First-principles data

GaAl2N3 (space group I-4m2), -2% biaxial strain in the (001) plane | DFT-PBEsol | electron band mass 0.38 m_0
Cl4 In1 Mg1 Tl1 (space group Cm, monoclinic) | PET-OMat-S (machine-learned potential) | bulk modulus B0 9 GPa
Hf3 S5 Se1 (space group R3, rhombohedral) | PET-OMat-S+D3(BJ) (machine-learned potential) | cell volume per atom 22.1 Å^3/atom
Cu2 O2 Sr1 (space group I41/amd, tetragonal), -2% [001] uniaxial strain | hybrid DFT (HSE06) | calculated Eg (direct) 3.281 eV; vs expt.: unstrained Cu2 O2 Sr1 (I41/amd): band gap = 3.3 eV
Sn2PbSi (space group P-6m2) | DFT-PBEsol | lowest q = 0 optical phonon frequency ν_opt (minus sign if imaginary) 18.04 cm^-1
CuIn2PS2 (space group I-4m2) | LAK (remark: doubtful: it includes the strain energy of another functional's geometry) | formation energy from the elements -0.65 eV per atom
As2 Ba2 O1 Pb2 (space group I4/mmm, tetragonal) | DFT (r2SCAN) (remark: doubtful) | lowest q = 0 optical phonon frequency ν_opt (minus sign if imaginary) -111.4 cm^-1
La2 Mg1 (space group I4/mmm, tetragonal) | PET-OMat-S (machine-learned potential) | cell volume per atom 33.3 Å^3/atom
orthorhombic SnS (space group Pnma, orthorhombic), biaxial ε∥ = -2.25%, (001) plane | CAM-B3LYP | calculated VBM–CBM gap 3.78 eV; vs expt.: unstrained SnS (Pnma): band gap = 1.08 eV (300 K, optical absorption)
Pb2ClF5 (space group I4mm) | hybrid DFT (HSE06) (remark: without LO-TO splitting) | ω_max(Γ) 503 cm^-1
ordered Mg0.6Zn0.4Te (space group I-4m2, tetragonal) | PET-MAD-S 1.6 (machine-learned potential) | cell volume per atom 31.5 Å^3/atom
Cd1 Mg2 O4 Zn1 (space group Pmmm, orthorhombic) | DFT (r2SCAN) (remark: doubtful: two programs disagree under PBEsol) | static dielectric constant 20.9
O2 Se1 (space group P212121, orthorhombic) | DFT (r2SCAN) | density 4.110 g/cm³ | nearest-neighbor distance averaged over all atoms 1.684 Å | a 4.330 Å | lattice parameter c 8.056 Å; vs expt.: O2 Se1 (selenolite, tetragonal, P42/mbc): density = 4.161 g/cm³ (299 K, X-ray diffraction)
Al2 O5 Zr1 (space group Cmcm, orthorhombic), biaxial ε∥ = +1%, (001) plane | evGW0@r2SCAN | calculated Eg (direct) 7.340 eV
CsGeTeS2 (space group P1) | DFT (r2SCAN) | formation energy from the elements -0.70 eV per atom
Lu1 Nb1 O2 S2 (space group C2, monoclinic) | DFT (r2SCAN) | average distance between each O atom and its closest neighbour 1.941 Å | average distance between each S atom and its closest neighbour 2.430 Å
Cd2 Mg1 Te3 (space group Imm2, orthorhombic) | DFT (r2SCAN) | calculated VBM–CBM gap 1.75 eV
NiAs-type BaO, biaxial ε∥ = +2%, (10-10) plane | PET-OMAD-S+D3(BJ) (machine-learned potential) | lowest q = 0 optical phonon frequency ν_opt (minus sign if imaginary) 81.38 cm^-1 | mean phonon thermal conductivity κph at a temperature of 300 K 4.124 W/(m·K) | lattice thermal conductivity perpendicular to the c axis at 300 K 3.578 W/(m·K) | lattice thermal conductivity in the c direction at 300 K 5.218 W/(m·K) | isotropic average of the lattice thermal conductivity tensor at 300 K in the absence of isotopic disorder 4.132 W/(m·K); vs expt.: unstrained BaO (Fm-3m): thermal conductivity = 3 W/(m K) (300 K, experimental value quoted from Landolt-Börnstein), thermal conductivity = 2.3 W/(m K) (300 K), thermal conductivity = 3 W/(m K) (ceramic, 298 K)
TiNiAl2 (space group P4/mmm) | PET-OMat-S (machine-learned potential) | cell volume per atom 14.0 Å^3/atom
Al1 Ti2 W1 (space group P4/mmm, tetragonal) | DFT-PBEsol | lowest q = 0 optical phonon frequency ν_opt (minus sign if imaginary) 189.1 cm^-1
pyrite-type PdSe2 | HISS | cell volume per atom 19.9 Å^3/atom; vs expt.: PdSe2 (Pbca): volume = 21.20 Å³/atom (diffraction)
C1 Hf1 N1 Ti1 (space group Pmn21, orthorhombic) | DFT-PBEsol | bulk modulus B0 243 GPa
La3 Na3 S3 Se1 Te2 (space group Cm, monoclinic) | BEEF-vdW | formation energy from the elements -1.74 eV per atom
Ba1 Pt1 Si3 (space group I4mm, tetragonal) | SevenNet-0 (machine-learned potential) | formation energy from the elements -0.64 eV per atom
Al1 Fe1 (space group Imma, orthorhombic), at p = 2 GPa | TPSS | near-Fermi-level density of states (DOS, window half-width ≈ 0.2 eV) 0.756 states/eV per atom | Fermi velocity averaged over the Fermi surface 2.988 10⁵ m/s | spin polarization near the Fermi level -50.48 % | largest local magnetic moment (spin contribution) 1.990 μ_B; vs expt.: Al1 Fe1 (Pm-3m) at ambient pressure: ordered moment = 0 μB (for Fe)
ordered In0.2Al0.8N (space group R-3m, rhombohedral), at p = 4 GPa | DFT-PBEsol | lowest q = 0 optical phonon frequency ν_opt (minus sign if imaginary) 122.2 cm^-1 | mean phonon thermal conductivity κph at a temperature of 300 K 22.07 W/(m·K) | lattice thermal conductivity perpendicular to the c axis at 300 K 26.30 W/(m·K) | lattice thermal conductivity in the c direction at 300 K 13.61 W/(m·K) | isotropic average of the lattice thermal conductivity tensor at 300 K in the absence of isotopic disorder 22.10 W/(m·K)
Co1 Ni1 Ru1 W1 (space group Pmmm, orthorhombic), biaxial ε∥ = +3%, (001) plane | DFT (r2SCAN) (remark: without LO-TO splitting) | ω_max(Γ) 257 cm^-1
Hg3 Pb1 S4 (space group I-42m, tetragonal) | DFT-PBEsol | cell volume per atom 27.4 Å^3/atom
Au2 Cs1 K2 P2 Rb1 (space group Pm, monoclinic) | r2SCAN+SOC | cell volume per atom 30.9 Å^3/atom
Ga2 In2 S1 Se3 (space group Pm, monoclinic) | HSE06+D3(BJ) | cell volume per atom 25.0 Å^3/atom
Ga1 La4 Mg3 (space group R-3m, rhombohedral), +3% [1-100] uniaxial strain, lateral dimensions fixed | HSEsol | near-Fermi-level density of states (DOS, window half-width ≈ 0.2 eV) 0.895 states/eV per atom | strain energy per atom 6.382 meV/atom | uniaxial stress σ (positive in tension) 2.235 GPa
La2AsS (space group P4/mmm) | hybrid DFT (HSE06) | bulk modulus B0 78 GPa